formula; symmetry; system; method; remark; result; expt.
chalcopyrite BeSiN2; I-42d; at 5 GPa; r2SCAN meta-GGA; -; average volume per atom 8.2 Å^3/atom; BeSiN2 (Pna21) at ambient pressure: volume 8.36 Å³/atom (diffraction)
cubic BN; -; (110)-plane biaxial strain: +2.4%; GFN1-xTB (tight binding); -; calculated electronic band gap 8.94 eV; unstrained BN (zincblende, F-43m): band gap 6.4 eV (300 K)
Sr2SeTe; P4/mmm; -; PET-OMAD-S (machine-learned potential); -; structural energy difference relative to the R-3m form 25.59 meV atom⁻¹; -
TaNbN2; Pmm2; -; HSE06 hybrid DFT; -; formation energy -1.26 eV per atom; -
Sb2SiO5; Cmc2_1; -; r2SCAN meta-GGA; doubtful: it relaxed to a cell whose proportions differ from the given one's by over 8%; electron band mass 0.49 m_e; -
Ba2Sr2InGa3Al4; I4mm; shear strain of +3% between the [110] and [001] directions; MS1; -; average DOS within approximately ±0.4 eV of the Fermi level 0.299 states/eV per atom; -
beta-MoB2; R-3m; -; r2SCAN meta-GGA; -; average volume per atom 9.1 Å^3/atom; MoB2 (P6/mmm): volume 8.27 Å³/atom (diffraction)
YNbO4; I41/amd; -; r2SCAN+D3(BJ)-ATM; -; "⟨ε∞⟩ 3.771; orientationally averaged refractive index in the long-wavelength limit 1.942; birefringence (ne − no) 0.146"; -
MgCd3Hg2Te6; P3m1; -; N12; -; formation energy -0.34 eV per atom; -
NaLiBe2Bi2; P-3m1; -; PET-OMAD-S (machine-learned potential); -; formation energy -0.05 eV per atom; -
Rb2MnSnS4; I-42m; -; PBEsol+U; -; largest on-site spin moment 4.536 μ_B; -
V2PdCuS4; P-3m1; -; r2SCAN+SOC; -; average volume per atom 15.9 Å^3/atom; -
Sc2ZnAl3; R-3m; -; DFT-LDA; without LO-TO splitting; ω_max(Γ) 465 cm⁻¹; -
CoAgInSe3; Cm; -; optB86b-vdW; not the ground state; net magnetic moment μ 0.48 μB/atom; -
orthorhombic perovskite BaTiO3; -; -; GGA-PBEsol; -; "lowest optical phonon frequency at Γ (imaginary shown as negative) -72.84 cm⁻¹; ⟨ε∞⟩ 6.054; orientationally averaged refractive index in the long-wavelength limit 2.461"; "refractive index 2.395 (orthorhombic, at 589 nm, least principal value); BaTiO3 (P4mm): electronic permittivity 5.8 (square of refractive index)"
Fe6Co4NiPd; C2/m; -; r2SCAN meta-GGA; doubtful: it relaxed to a cell whose proportions differ from the given one's by over 8%; "average DOS within approximately ±0.4 eV of the Fermi level 0.756 states/eV per atom; spin polarization around the Fermi energy -64.69 %; highest zone-center phonon frequency of the computed cell 319.3 cm⁻¹; largest on-site spin moment 3.149 μ_B; E_mix (ref. Fe3Co2Ni and Fe3Co2Pd, both Cmmm) 10.15 meV atom⁻¹"; -
TiGe3O8; P2/m; -; PET-MAD-S 1.6 (machine-learned potential); -; average volume per atom 9.6 Å^3/atom; -
SrAu2Ga; R-3m; -; HSE06 hybrid DFT; -; lowest optical phonon frequency at Γ (imaginary shown as negative) 61.07 cm⁻¹; -
Al5N2P3; R3m; -; r2SCAN meta-GGA; -; electron band mass 0.22 m_e; -
Sr2BaCd; P4mm; -; MS1; -; average volume per atom 47.6 Å^3/atom; -
SnCdS2; R-3m; -; GGA-PBEsol; -; lowest optical phonon frequency at Γ (imaginary shown as negative) 69.81 cm⁻¹; -
Ti2W; C2/m; -; r2SCAN meta-GGA; -; lowest optical phonon frequency at Γ (imaginary shown as negative) 77.67 cm⁻¹; -
Lu3Sb2S; P-3m1; using the Sc3Sb2S cell parameters; r2SCAN+SOC; -; average DOS within approximately ±0.2 eV of the Fermi level 0.233 states/eV per atom; -
MgCd2PClI2; Pm; -; GGA-PBEsol; -; formation energy -0.77 eV per atom; -